Simulation summary

With DFT (PBEsol), we obtain for Nb4Mo (space group No. 87) (+1% (001) biaxial strain, out-of-plane dimension fixed) a density of states within about 0.2 eV of the Fermi level of 1.133 states/eV per atom, an energy relative to the unstrained cell of 4.412 meV/atom and a mean in-plane stress, positive in tension of 4.087 GPa.
With TM, we obtain for Ba2CuZnGe2 (space group No. 187) (lattice fixed to that of Ba2CuZnSn2) a density of states within about 0.2 eV of the Fermi level of 0.648 states/eV per atom.
With TASK, we obtain for Y2ZnIn (space group Fm-3m) (+1.5% biaxial strain in the (110) plane, other dimensions held) a density of states within about 0.2 eV of the Fermi level of 0.561 states/eV per atom and a mean Fermi velocity of 4.756 10⁵ m/s.
With hybrid DFT (HSE06), we obtain for Ca2YS3 (space group P-3m1) a density of states within about 0.2 eV of the Fermi level of 0.202 states/eV per atom.
With WC, we obtain for WPd2 (space group No. 71) a density of states within about 0.2 eV of the Fermi level of 0.570 states/eV per atom and a mean Fermi velocity of 4.957 10⁵ m/s.
With DFT (r2SCAN), we obtain for ScZr2Al (space group No. 139) a density of states within about 0.2 eV of the Fermi level of 1.083 states/eV per atom, a mean Fermi velocity of 3.331 10⁵ m/s, a Drude plasma energy (mean over directions) of 4.330 eV, a Drude plasma energy (in the basal plane) of 4.775 eV, a Drude plasma energy (along c) of 3.263 eV and a resistivity times mean free path, ρλ (mean over directions) of 9.981 10⁻¹⁶ Ω m².
Calculations on Er2BiTe (space group No. 166) (lattice fixed to that of Y2BiTe) with DFT (r2SCAN) yield a density of states within about 0.2 eV of the Fermi level of 3.051 states/eV per atom, a mean Fermi velocity of 0.659 10⁵ m/s, a spin polarisation near the Fermi level of -93.49 % and a largest spin moment on one atom of 2.632 μB.
Calculations on Nb3Mn2Fe (space group No. 123) with DFT-LDA yield a density of states within about 0.2 eV of the Fermi level of 0.700 states/eV per atom, a spin polarisation near the Fermi level of 40.23 % and a largest spin moment on one atom of 0.782 μB.
With PBEsol+SOC, we obtain for Fe2Co3Ge (space group P-3m1) a density of states within about 0.2 eV of the Fermi level of 0.905 states/eV per atom, a largest spin moment on one atom of 2.798 μB and a largest orbital moment on one atom, in size of 0.066 μB.
Calculations on LaCo2B2 (space group No. 139) (under 6 GPa pressure) with SG4 yield a density of states within about 0.2 eV of the Fermi level of 0.418 states/eV per atom, a Drude plasma energy (mean over directions) of 4.108 eV, a Drude plasma energy (in the basal plane) of 3.630 eV, a Drude plasma energy (along c) of 4.928 eV, a resistivity times mean free path, ρλ (mean over directions) of 12.86 10⁻¹⁶ Ω m² and a resistivity times mean free path, ρλ (in the basal plane) of 16.08 10⁻¹⁶ Ω m².
Calculations on Pd7Sn (space group No. 225) with DFT (r2SCAN) yield a density of states within about 0.2 eV of the Fermi level of 1.108 states/eV per atom.
With optB88-vdW+U, we obtain for Sr6AlFeO2 (space group No. 225) (-1% [111] uniaxial strain) a density of states within about 0.2 eV of the Fermi level of 1.216 states/eV per atom, a spin polarisation near the Fermi level of -62.54 % and a largest spin moment on one atom of 3.554 μB.
With r2SCAN+rVV10, we obtain for CaAuCuGe2 (space group No. 119) a density of states within about 0.2 eV of the Fermi level of 0.292 states/eV per atom.
Calculations on Y4CS3 (space group No. 139) with hybrid DFT (HSE06) yield a density of states within about 0.2 eV of the Fermi level of 0.249 states/eV per atom.
With HSE12s, we obtain for SrCa2Ga (space group P4/mmm) a density of states within about 0.2 eV of the Fermi level of 0.791 states/eV per atom, a shear modulus (Hill average) of 14.63 GPa, a Young's modulus (Hill average) of 35.48 GPa, an elastic constant C11 of 43.11 GPa, an elastic constant C12 of 6.72 GPa and an elastic constant C13 of 13.20 GPa.
Calculations on ZnSc2O (space group No. 160) with DFT (r2SCAN) yield a density of states within about 0.2 eV of the Fermi level of 0.736 states/eV per atom and a mean Fermi velocity of 2.548 10⁵ m/s.
With DFT (r2SCAN), we obtain for CoNiTe2O2 (space group P4mm) (-1.2% biaxial strain in the (001) plane) a density of states within about 0.2 eV of the Fermi level of 0.521 states/eV per atom, a spin polarisation near the Fermi level of 15.75 % and a largest spin moment on one atom of 2.158 μB.
With DFT (PBEsol), we obtain for FePdPt2 (space group No. 123) (+1.5% [110] uniaxial strain) a density of states within about 0.2 eV of the Fermi level of 1.069 states/eV per atom, a mean Fermi velocity of 2.836 10⁵ m/s, a largest spin moment on one atom of 3.256 μB, an energy relative to the unstrained cell of 2.682 meV/atom and a uniaxial stress, positive in tension of 3.693 GPa.
Calculations on Sn2Ge5C (space group No. 35) with DFT (r2SCAN) yield a density of states within about 0.2 eV of the Fermi level of 0.098 states/eV per atom.
Calculations on Co4N (space group Pm-3m) (+0.8% biaxial strain in the (001) plane) with r2SCAN+rVV10 yield a density of states within about 0.2 eV of the Fermi level of 0.967 states/eV per atom, a spin polarisation near the Fermi level of -79.62 %, a largest spin moment on one atom of 2.103 μB, an energy relative to the unstrained cell of 1.877 meV/atom and a mean in-plane stress, positive in tension of 3.749 GPa. Experimentally, Co4N (Pm-3m) has an ordered moment of 1.43 μB (film, for Co, 300 K, XMCD).
Calculations on gamma′-trinickel aluminide (space group No. 221) (+2% [001] uniaxial strain) with WC yield a density of states within about 0.2 eV of the Fermi level of 1.090 states/eV per atom, a mean Fermi velocity of 2.152 10⁵ m/s, a spin polarisation near the Fermi level of -17.55 % and a largest spin moment on one atom of 0.144 μB. As measured, unstrained Ni3Al (cubic Cu3Au type (L1_2), Pm-3m) has an ordered moment of 0.075 μB (for Ni, magnetisation).
Calculations on Sc2HfCu (space group No. 123) with r2SCAN+SOC yield a density of states within about 0.2 eV of the Fermi level of 0.950 states/eV per atom.
With DFT-LDA, we obtain for C54 TiSi2 (space group Fddd) (+0.8% biaxial strain in the (100) plane) a density of states within about 0.2 eV of the Fermi level of 0.382 states/eV per atom.
With hybrid DFT (HSE06), we obtain for InScCu4 (space group No. 216) a density of states within about 0.2 eV of the Fermi level of 0.070 states/eV per atom.
With hybrid DFT (HSE06), we obtain for CrB (space group Cmcm) a density of states within about 0.2 eV of the Fermi level of 0.410 states/eV per atom and a mean Fermi velocity of 4.970 10⁵ m/s.
Calculations on iridium (Ir) (space group No. 166) with WC+SOC yield a density of states within about 0.2 eV of the Fermi level of 1.096 states/eV per atom and a mean Fermi velocity of 4.922 10⁵ m/s.
With LDA (VWN), we obtain for PdNi2Al (space group No. 123) (under 7.5 GPa pressure) a density of states within about 0.2 eV of the Fermi level of 1.019 states/eV per atom, a mean Fermi velocity of 2.458 10⁵ m/s, a spin polarisation near the Fermi level of -19.00 % and a largest spin moment on one atom of 0.197 μB.
With DFT (PBEsol), we obtain for NbPtGe (space group No. 186) a density of states within about 0.2 eV of the Fermi level of 0.715 states/eV per atom, a shear modulus (Hill average) of 59.44 GPa, a Young's modulus (Hill average) of 161.3 GPa, an elastic constant C11 of 314.9 GPa, an elastic constant C12 of 197.2 GPa and an elastic constant C13 of 136.6 GPa.
Calculations on ZrRuRhGa (space group No. 216) (sheared by +2.25% between the [110] and [001] axes) with BEEF-vdW yield a density of states within about 0.2 eV of the Fermi level of 0.108 states/eV per atom, an energy relative to the unstrained cell of 2.135 meV/atom and a shear stress of 1.960 GPa.
With hybrid DFT (HSE06), we obtain for TiGeTe (space group P4/nmm) (on the lattice of HfGeTe) a density of states within about 0.2 eV of the Fermi level of 0.206 states/eV per atom.
With DFT (PBEsol), we obtain for ordered Al0.5In0.5Ni (space group No. 194) a density of states within about 0.2 eV of the Fermi level of 0.441 states/eV per atom, a shear modulus (Hill average) of 73.41 GPa, a Young's modulus (Hill average) of 187.8 GPa, an elastic constant C11 of 250.7 GPa, an elastic constant C12 of 102.5 GPa and an elastic constant C13 of 88.04 GPa.
With DFT-LDA, we obtain for Co4AlIn2Ge (space group Pmmm) (+1.5% biaxial strain in the (001) plane) a density of states within about 0.2 eV of the Fermi level of 0.548 states/eV per atom, a spin polarisation near the Fermi level of 25.26 % and a largest spin moment on one atom of 0.606 μB.